Computed values

compound; space group; method; shear modulus [GPa]; Young's modulus [GPa]; experiment
VNi3; P63/mmc, #194; r²SCAN; 105; 275; -
HfO2; Pbca; r²SCAN; 107; 277; "HfO2 (P21/c): shear modulus = 109.2 GPa (powder, sonic resonance at room temperature); HfO2 (monoclinic, P21/c): Young's modulus = 246 GPa (ceramic, 298 K)"
MgIrSn; Fddd, #70; r²SCAN; 37; 100; -
Ti2Ir; I4/mmm, #139; r²SCAN; 107; 271; -
ZrNb2C2; R-3m, #166; r²SCAN; 131; 330; -
V3GaC2; P63/mmc, #194; r²SCAN; 152; 370; -
CoNi3GaGe3; Pmn21, #31; r²SCAN; 68; 176; -
ScSi2 (scandium disilicide); Cmcm, #63; r²SCAN; 74; 176; -
Cs2CaP2S6; P21/c, #14; r2SCAN+rVV10; 8; 21; -
SrTa2O6 (strontium metatantalate); Pbcn, #60; r²SCAN; 58; 148; -
CuIrTe2; R-3m; r2SCAN+rVV10; 40; 101; -
BeSi4O9; Ccc2, #37; r²SCAN; 45; 109; -